According to WC, LaMnGe (P4/nmm) (+2% uniaxial strain along [001]) has a net spin moment of 0.6 Bohr magnetons per atom.
At the rVV10 level, SiTe (C2, No. 5) ([100] axis strained uniaxially by +1%) shows a strain energy Es of 0.185 meV atom⁻¹ and a σ_uniaxial (tensile > 0) of 0.166 GPa.
At the SCAN+rVV10 level, elpasolite Cs2NaSmCl6 shows a ΔHf of -2.4 eV/atom.
At the rev-vdW-DF2 level, Ta2MoS2Se4 (P3m1, No. 156) shows a density of states within about 0.2 eV of the Fermi energy of 0.550 states/eV per atom.
At the r2SCAN+D3(BJ) level, C14H12N2Se4 (P-1, No. 2) shows a calculated band-gap energy of 0.0 eV.
At the HSE12 level, Hg4GeSTe4 (I4mm, No. 107) (at the lattice parameters of Pb4GeSTe4) shows a calculated band-gap energy of 0.0 eV.
At the r2SCAN level, CoLi7 (Fm-3m, No. 225) (remark: not the ground state; doubtful) shows a polycrystalline shear modulus in the Voigt-Reuss-Hill approximation of 10.47 GPa, a Young's modulus (Voigt–Reuss–Hill average) of 26.32 GPa, an elastic stiffness constant C11 of 24.25 GPa, an elastic stiffness constant C12 of 14.96 GPa, an elastic stiffness constant C44 of 17.88 GPa and a Poisson's ratio (Voigt–Reuss–Hill average) of 0.257.
At the PET-MAD-S 1.6 (machine-learned potential) level, Bi2Se3 (P31c, No. 159) (+2% biaxial strain parallel to (10-10)) shows an average volume per atom of 32 Å³ per atom. When unstrained Bi2Se3 (R-3m) is measured, the volume is 28.38 Å³/atom (diffraction).